Computed values

rev-vdW-DF2 gives TaTi2Se4Te2 (P3m1) a V/N of 24.2 A^3/atom.
GGA-PBEsol gives tetragonal molybdenum iron boride (Mo2FeB2) (P4/mbm) (+1.6% equibiaxial strain in (110)) a V/N of 10.4 A^3/atom. Measurements on unstrained Mo2FeB2 (P4/mbm) find a volume of 10.60 Å³/atom (diffraction).